According to LDA, Sr2CdSb2 [Cmc2_1] (remark: doubtful: it includes the strain energy of another functional's geometry) has an enthalpy of formation of -0.86 eV/atom.

At the r2SCAN level, ordered Ba0.5Sr0.5HfO3 [R3] (remark: without LO-TO splitting) shows a highest-frequency Γ mode without LO–TO splitting of 673 cm-1.

At the HISS level, HfTiSi [P4/nmm] shows a density of states N(E) averaged over approximately E_F ± 0.2 eV of 0.581 states/eV per atom, a Voigt–Reuss–Hill shear modulus of 82.98 GPa, an E_Hill of 210.9 GPa, a second-order elastic constant C11 of 218.9 GPa, a second-order elastic constant C12 of 115.3 GPa and a second-order elastic constant C13 of 98.47 GPa.

According to PET-OMAD-S+D3(BJ) (machine-learned potential), BaRuCdH6 [Cm] has a Voigt–Reuss–Hill shear modulus of 25.12 GPa, an E_Hill of 65.99 GPa, a Poisson's ratio ν_H in the Hill approximation of 0.314, a longitudinal wave velocity of the polycrystalline aggregate of 3.968 km/s, a shear sound speed (polycrystalline) of 2.067 km/s and a Debye temperature derived from elastic moduli of 307.8 K.

According to SG4, ordered IrGa0.5Al0.5 [P4/mmm] has a mean atomic volume of 13.6 Å^3/atom.

At the r2SCAN+D3(BJ) level, GaOF [R3m] (at 6 GPa) (remark: without LO-TO splitting) shows a highest-frequency Γ mode without LO–TO splitting of 601 cm-1.

According to GLLB-SC, Sr2TeBr2 [R-3m] has an electron effective mass m* of 0.64 m_0.

At the r2SCAN+rVV10+SOC level, Hf4NbVC6 [C2/m] shows an enthalpy of formation of -0.95 eV/atom.

At the AM05 level, Mg2Co3Ga [R-3m] shows a net magnetization of 0.63 Bohr magnetons per atom.

At the PBEsol level, AlBP2 [Pmn2_1] shows a calculated electronic band gap of 0.38 eV.

At the HSE06 level, Ca3ZnO4 [I4/mmm] shows a calculated E_g^dir of 4.556 eV.

At the HSE06 level, Ca2AuGa3 [Cm] (-1.6% axial strain in the [001] direction) shows a calculated electronic band gap of 0.00 eV.

In experiments on CuInSe2 (I-42d), the shear modulus is 21.81 GPa (polycrystal, 295 K, from pulse-echo speeds of sound). In experiments on CuInSe2 (chalcopyrite, I-42d), the Young's modulus is 68.8 GPa (ultrasound). According to PET-OMat-S (machine-learned potential), CuInSe2 (copper indium diselenide) [P3m1] has a Voigt–Reuss–Hill shear modulus of 18.36 GPa, an E_Hill of 49.08 GPa, a second-order elastic constant C11 of 81.25 GPa, a second-order elastic constant C12 of 42.62 GPa, a second-order elastic constant C13 of 27.81 GPa and a second-order elastic constant C33 of 91.72 GPa.

According to PBEsol, Hf2TiNbN4 [P3m1] has a second-order elastic constant C33 of 588.7 GPa, a second-order elastic constant C44 of 121.2 GPa, a Poisson's ratio ν_H in the Hill approximation of 0.265, a longitudinal wave velocity of the polycrystalline aggregate of 6.875 km/s, a shear sound speed (polycrystalline) of 3.889 km/s and a Debye temperature derived from elastic moduli of 585.1 K.

At the r2SCAN level, ordered Ba1.5Sr0.5Ag2S3 [Cm] shows an orientationally averaged effective hole mass (harmonic average) of 0.681 m_0.

According to rVV10, HfSn2S4Se2 [Cm] ((001)-plane biaxial strain: +1.2%) has a mean atomic volume of 25.1 Å^3/atom.

According to r2SCAN+D3(BJ), CaSn2Se3 [Immm] has an orientationally averaged effective hole mass (harmonic average) of 0.143 m_0.

At the HSEsol level, MgAg2SnSe4 [I-42m] ((100)-plane biaxial strain: -0.5%) (remark: without LO-TO splitting) shows a highest-frequency Γ mode without LO–TO splitting of 283 cm-1.

According to r2SCAN+SOC, W4VC5 [P-6m2] has a density of states N(E) averaged over approximately E_F ± 0.2 eV of 0.296 states/eV per atom.

At the PBEsol level, ZrIrLiAl [F-43m] shows an enthalpy of formation of -0.72 eV/atom.

At the HSE06 level, CsTlTiCl5Br [Imm2] shows a calculated E_g^dir of 3.176 eV.

At the r2SCAN level, CaVNiAs2 [I-4m2] shows a shear sound speed (polycrystalline) of 2.118 km/s and a Debye temperature derived from elastic moduli of 268.4 K.

At the HSE06 level, Ga2CO [R-3m] (in the unit cell of Al2CO) shows a calculated electronic band gap of 0.67 eV.

According to r2SCAN+D3(BJ)-ATM, Sr3Sc2O5S [P4/mmm] (remark: doubtful) has an orientationally averaged effective hole mass (harmonic average) of 1.039 m_0.

According to PBEsol, CaSn2 [P-3m1] (+3% axial strain in the [11-20] direction) has a min. optical phonon freq. at Γ (imag. as negative) of 133.3 cm-1.

According to r2SCAN+D3(BJ), BiP5 [Cm] has a mean Bi-site bond distance (CN = 3) of 2.653 angstrom.

At the HSE06 level, HfVO4 [I4_1md] shows a mean atomic volume of 11.2 Å^3/atom.

At the PBEsol level, BaPt2Zn2 [I4/mmm] (at a pressure of 2 GPa) shows a min. optical phonon freq. at Γ (imag. as negative) of 59.75 cm-1.

According to MACE-MPA-0 (machine-learned potential), BSi2As [I-42d] ((100)-plane biaxial strain: -0.5%) has a mean atomic volume of 16.1 Å^3/atom.

At the HSE06 level, Ta4NiIr7 [C2/m] ((001)-plane biaxial strain: +2%) (remark: without LO-TO splitting) shows a highest-frequency Γ mode without LO–TO splitting of 204 cm-1.

At the optB88-vdW level, VCo3Zn2 [P4/mmm] shows a density of states N(E) averaged over approximately E_F ± 0.2 eV of 0.647 states/eV per atom.

According to PET-OMat-S (machine-learned potential), Sr3CuAg2As3 [R32] has an incompressibility of 49 GPa.